Calculated properties

[r²SCAN+rVV10] zirconium disulphide in P63mc, cell parameters taken from VS2: density of states within about 0.2 eV of the Fermi level = 0.257 states/eV per atom
[PBEsol] CaLu2SnO6 in R3: energy of formation = -2.9 eV/atom
[LDA] half-Heusler YPdSb: volume = 22 Å³/atom
[HSE06] Nb2VMn3 in P4/mmm, under biaxial strain of +2% in the (110) plane: theoretical band gap = 0.0 eV
[rVV10] Sc4S3 in R-3m: theoretical band gap = 0.0 eV
[r2SCAN] Pt5Au in P-62m, cell parameters taken from Pt5Cu (remark: doubtful): Drude plasma energy (in the basal plane) = 6.318 eV
[SOGGA] Sc6TeO12 in R-3: energy of formation = -3.1 eV/atom
[AM05] LiCu3 in Pmm2, on the lattice of PdCu3 (remark: doubtful): mean Fermi velocity = 8.377 10⁵ m/s
[r²SCAN+SOC] Cu2Ag in Cmcm: volume = 13 Å³/atom
[rev-vdW-DF2] Cu2GaBS4 in I-4, uniaxially strained by +4.5% along [100], zero transverse strain: energy relative to the unstrained cell = 12.96 meV/atom, uniaxial stress, positive in tension = 5.557 GPa
[SCAN+rVV10] CsCl-type VRu: volume = 13 Å³/atom; vs lab value: volume = 13.37 Å³/atom (diffraction)
[SG4] NbIrGa in P-62m: density of states within about 0.2 eV of the Fermi level = 0.377 states/eV per atom
[HSE06] Ca3ZnO in Pm-3m: volume = 23 Å³/atom
[r2SCAN] Al4CN2O in I-42m, at 6 GPa: lowest optical phonon at the zone centre (negative if imaginary) = 320.7 cm⁻¹, mean lattice thermal conductivity at 300 K = 122.4 W/(m K), lattice thermal conductivity across the c axis at 300 K = 123.5 W/(m K), lattice thermal conductivity along the c axis at 300 K = 120.1 W/(m K), mean lattice thermal conductivity at 300 K with a single isotope of each element = 122.6 W/(m K)
[r²SCAN+SOC] Sn2Mg2S3Se in Pmm2: energy of formation = -0.8 eV/atom
[MACE-MPA-0 (machine-learned potential)] cubic niobium-three-tin: volume = 19 Å³/atom; vs lab value: volume = 18.33 Å³/atom (diffraction)
[r2SCAN] In5AlP4As2 in P3m1, under biaxial strain of +0.8% in the (0001) plane: energy relative to the unstrained cell = 1.485 meV/atom, mean in-plane stress, positive in tension = 1.143 GPa
[HSE06] ZrMoGe2Sb2 in P4mm: theoretical band gap = 0.0 eV
[rVV10] Sb3AsS2Se4 in Cm (remark: doubtful: the gap is so narrow that the bands may be inverted): hole mass (harmonic mean over directions) = 0.182 m_e
[SevenNet-0 (machine-learned potential)] NaLi2Sb in Amm2 (remark: without LO-TO splitting): top optical phonon = 459 cm-1
[PBEsol] BaZn2AgGe in I4mm, cell parameters taken from BaMg2AgGe: density of states within about 0.2 eV of the Fermi level = 0.425 states/eV per atom, Drude plasma energy (mean over directions) = 4.411 eV, Drude plasma energy (in the basal plane) = 4.370 eV, Drude plasma energy (along c) = 4.493 eV, resistivity times mean free path, ρλ (mean over directions) = 17.31 10⁻¹⁶ Ω m², resistivity times mean free path, ρλ (in the basal plane) = 16.40 10⁻¹⁶ Ω m²
[HSE06] Ba3Al2MoO9 in P-3m1: volume = 12 Å³/atom
[r2SCAN] Li2BiSbS4 in P2/m: volume = 21 Å³/atom
[r2SCAN] PoTeSe4 in C2 (remark: doubtful: it includes the strain energy of another functional's geometry): energy of formation = 0.0 eV/atom
[revPBE0+SOC] HgSc4As4Se in R3m: theoretical band gap = 2.7 eV
[PBEsol] Ti3Ir2AuGa2Al in Amm2: bulk modulus = 182 GPa
[HSE06] Mg2Hg4S3Se3 in P2/m: theoretical band gap = 0.0 eV
[BEEF-vdW] SrCaAg2Cu2Si4 in C222: volume = 19 Å³/atom
[SG4] BaCa3Se4 in P4/mmm: theoretical smallest direct gap = 1.749 eV
[MACE-MPA-0 (machine-learned potential)] GdFe2 in Fd-3m (remark: not the ground state): volume = 16 Å³/atom
[PBEsol] In3GaAlP5 in Cm: lowest optical phonon at the zone centre (negative if imaginary) = 61.06 cm⁻¹
[HSE06] BAl3AsSb3 in R3m: volume = 25 Å³/atom